Calculated properties

monoclinic ordered Hf0.5Zr0.5SeTe [P2/m, #10] by LDA => density of states N(E) averaged over approximately E_F ± 0.2 eV 0.242 states/eV per atom
orthorhombic AuAlSeTe [I2_12_12_1, #24] by PBEsol => volume 27 Å^3/atom
tetragonal Fr2KBiH2F4 [I4/mmm, #139] by r²SCAN+D3(BJ) => volume 22 Å^3/atom
TaNb3W2C3 [P3m1] by OFR2 (remark: doubtful: it includes the strain energy of another functional's geometry) => heat of formation -0.5 eV atom⁻¹
tetragonal PtPd2Cu [P4/mmm, #123] by PET-MAD-S 1.6 (machine-learned potential) => G_Hill 61.60 GPa, VRH Young's modulus 166.7 GPa, single-crystal elastic constant C11 240.0 GPa, single-crystal elastic constant C12 159.4 GPa, single-crystal elastic constant C13 165.6 GPa, single-crystal elastic constant C33 240.8 GPa
monoclinic Zr2CoSi2 [C2/m, #12] by r²SCAN => density of states N(E) averaged over approximately E_F ± 0.2 eV 0.669 states/eV per atom
orthorhombic barium monosilicide (BaSi) [Pnma, #62] by r²SCAN+SOC => volume 31 Å^3/atom; vs measured: BaSi (Cmcm): volume = 30.97 Å³/atom (diffraction)
SnSiGe4N8 [Pm] by HSE06 => G_Hill 78.58 GPa, VRH Young's modulus 203.7 GPa, Γ-point frequency of the computational cell's topmost phonon branch 983.3 cm⁻¹, excess enthalpy over a mechanical mixture of Pm SnSi5N8 and Pm SnGe5N8 21.38 meV/atom, Poisson's ratio from the Hill-averaged bulk and shear moduli 0.296, Vickers hardness (empirical model) 11.87 GPa
SrClI [P4/nmm] by PBEsol => static dielectric constant κ 11
monoclinic ordered Ga0.2Sc0.4Al0.4N [C2, #5] by optPBE-vdW (remark: doubtful) => directionally averaged hole effective mass (harmonic mean) 3.144 m_0
tetragonal SrAl2Se4 [I422, #97] by HSE06 => calculated lowest direct band-gap energy E_dir 4.081 eV
rhombohedral BeZn4S3Te2 [R3m, #160], ε_biax = -1% in the (10-10) plane by r²SCAN+D3(BJ)-ATM => calculated lowest direct band-gap energy E_dir 0.955 eV